DFT results

Formula	Space group	Case	Theory	Remark	Result	measured
pyrite-type CdSe2	-	-	DFT (PBE)	-	lattice parameter a 6.747 Å; mass density 5.847 g/cc; mean nearest-neighbor separation 2.550 Å; shortest interatomic distance 2.398 Å	a = 6.615 Å
Ge3Sn	Cm	-	DFT (r2SCAN)	-	cell volume per atom 25.7 Å³ per atom	-
PdAuSn2	P-3m1	(11-20) surface, 8.3 Å film	DFT (PBE)	doubtful: it includes the strain energy of another functional's geometry	surface energy per unit area 0.77 J m-2	-
orthorhombic strontium hafnate	Pnma	neutral O-site vacancy (site 1 of 2), 40-atom cell, from the pure elements	DFT (r2SCAN)	-	E_f 7.15 eV	-
TiVSi4	Amm2	(010) surface, 5.2 Å film	revPBE	-	electronic density of states near the Fermi level (within about 0.2 eV) 0.750 states/eV per atom	-
YScO3 (yttrium scandate)	P3m1	(11-20) surface, 5.3 Å film	DFT (PBEsol)	-	conduction band minimum below the vacuum level 1.53 eV	-
Ga2AlN3	P3m1	(11-20) surface, 4.8 Å film	WC	-	conduction band minimum below the vacuum level 4.09 eV	-
A15 Nb3Pt	Pm-3n	Au substituting for Pt, 1 in 8	DFT (PBEsol)	-	electronic density of states near the Fermi level (within about 0.4 eV) 1.055 states/eV per atom	-
AgAuIn2O4	P-6m2	-	DFT (r2SCAN)	doubtful: it includes the strain energy of another functional's geometry	formation enthalpy -1.20 eV atom⁻¹	-
HgTe	P3221	(10-10) surface, 15.1 Å film	DFT (LDA)	-	conduction band minimum below the vacuum level 4.49 eV	HgTe (F-43m): electron affinity 5.5 eV
MoO3-II	P21/m	sheet, 2 layers	rev-vdW-DF2	-	cleavage energy E_cl 0.28 J m-2	-
C (carbon)	Fmmm	freestanding sheet, 1 layer	AIREBO (force field)	doubtful: it includes the strain energy of another functional's geometry	cleavage energy E_cl 0.29 J m-2	-
SnSi3C4	P3m1	(11-20) surface, 6.4 Å film	DFT (LDA)	doubtful: it includes the strain energy of another functional's geometry	surface energy per unit area 2.36 J m-2	-
B3 aluminum arsenide	-	neutral Al-site vacancy, 54-atom cell	DFT (PBEsol)	doubtful: the moment doesn't fit the electron count, so bands are partly filled on this k-mesh	total magnetization of the cell 1.25 μB; maximum site-projected spin moment 0.240 μB	-
HfSnSiGeO8	Cmm2	-	MACE-MPA-0 (machine-learned potential)	-	Voigt–Reuss–Hill shear modulus 116.3 GPa; VRH-averaged elastic modulus E 295.3 GPa; maximum zone-centre vibrational frequency of the computational cell 810.6 cm^-1; Sn2SiGeO8–Hf2SiGeO8 mixing energy (Cmmm endmembers as reference) 1.791 meV atom⁻¹; polycrystalline Poisson's ratio ν (Hill average) 0.270; longitudinal acoustic velocity (polycrystalline average) 7.338 km s⁻¹	-
CuAuSn	-	slab cut parallel to the (001) plane, about 13 Å thick, with In for the outermost Sn	DFT (PBEsol)	-	computed band gap 0.00 eV	-